At the HSEsol level, tetragonal TiSnSr2O6 in P4/mmm, no. 123 shows a calculated band gap E_g of 3.3 eV.
At the PET-OMat-S (machine-learned potential) level, rhombohedral Ti7CN6 in R-3m, no. 166 (-1.2% uniaxial strain along [0001]) shows a strain-induced change in total energy of 1.609 meV/atom and an axial stress under uniaxial loading (tensile positive) of -4.411 GPa.
At the PBE level, trigonal Pb3C2Ge in P3m1, no. 156 shows an average volume per atom of 24 A^3/atom.
At the PET-OMat-S (machine-learned potential) level, CoNiSi4 in R-3m shows an average volume per atom of 13 A^3/atom.
At the PET-OMAD-S (machine-learned potential) level, In2AlBSb4 in Cm (remark: without LO-TO splitting) shows a highest Γ-point phonon frequency of 473 cm-1.
According to r²SCAN, Mn6OF11 in Amm2 has a largest atomic spin magnetic moment of 4.630 μB.
According to PBEsol, rhombohedral ordered Sn0.5Ge0.5Se0.5Te0.5 in R3m, no. 160 (+2.25% shear strain between [0001] and [1-100]) (remark: doubtful: the gap is so narrow that the bands may be inverted) has a hole effective mass m_h* harmonically averaged over directions of 0.136 mₑ.
At the PET-OMat-S (machine-learned potential) level, orthorhombic NiPtGe2 in Pmn21, no. 31 (-2% uniaxial strain along [010]) shows an average volume per atom of 16 A^3/atom.
At the HSE06@PBE level, InGa4AlP6 in P3m1 shows a calculated direct band gap of 1.664 eV.
At the GLLB-SC level, zinc-blende AlAs in F-43m, no. 216 shows a hole effective mass m_h* harmonically averaged over directions of 0.278 mₑ.
According to PBE, a 2D slab of ordered ZrS0.5SeTe0.5 (+2% biaxial strain in its plane) (remark: doubtful) has a density of states within about 0.2 eV of the Fermi energy of 0.077 states/eV per atom.
In experiments on GaAs0.5Sb0.5 (alloy, F-43m), the band gap is 0.81 eV. According to rSCAN, CuAu-I-type GaAs0.5Sb0.5 has a calculated direct band gap of 0.278 eV.
As measured, unstrained MnS (α, Fm-3m) has an ordered moment of 5 μB (for Mn, 4.2 K). At the r2SCAN+rVV10 level, MnS in I-4m2 (+1% biaxial strain in the (001) plane) shows a largest atomic spin magnetic moment of 4.254 μB.
At the r²SCAN level, trigonal BiSn5Cu3Au3 in P3m1, no. 156 (+0.8% biaxial strain in the (0001) plane) shows a density of states within about 0.4 eV of the Fermi energy of 0.350 states/eV per atom, a strain-induced change in total energy of 1.098 meV/atom and a direction-averaged in-plane stress σ_ip (positive for tension) of 1.212 GPa.
According to PBE+D3(BJ), Ga4SeS3 in P3m1 (-1.6% biaxial strain in the (0001) plane) has an out-of-plane strain ε_⊥ for the (0001) orientation of 0.858 %.
According to LDA, Cd3ZnSeTe3 in R3m (at 1 GPa) has an average volume per atom of 30 A^3/atom.
At the GLLB-SC level, trigonal SnHfS2Se2 in P3m1, no. 156 (-3% biaxial strain in the (0001) plane) shows a hole effective mass m_h* harmonically averaged over directions of 0.393 mₑ.
According to TPSS, orthorhombic RhIr in Pmm2, no. 25 has a density of states within about 0.4 eV of the Fermi energy of 1.119 states/eV per atom.
According to RPBE, a 2D slab of GaCrS2Br2 has a VBM depth below vacuum of 6.2 eV.
At the r²SCAN level, a sheet of MoSSe (+1% biaxial strain in its plane) shows an average nearest-neighbor distance of 2.458 Å, a separation of the outermost nuclei along the surface normal of 3.185 Å, a minimum first-shell distance around S of 2.423 Å and a first-shell S bond distance (max.) of 2.423 Å.
At the PBE level, trigonal CrBr2 in P-3m1, no. 164 (at 3 GPa) shows a net spin moment of 1.3 μ_B/atom.
At the SevenNet-l3i5 (machine-learned potential) level, tetragonal Sr4As2O in I4/mmm, no. 139 shows an average volume per atom of 28 A^3/atom.
Experiment gives unstrained TiO2 (P42/mnm) a volume of 10.40 Å³/atom (diffraction). According to PET-MAD-S 1.6 (machine-learned potential), TiO2-II in Pbcn, no. 60 (+1% biaxial strain in the (100) plane) has an average volume per atom of 10 A^3/atom.
At the SevenNet-l3i5 (machine-learned potential) level, L12 PbPt3 (on the lattice of Pt3Sn) shows a bulk elastic modulus of 236 GPa.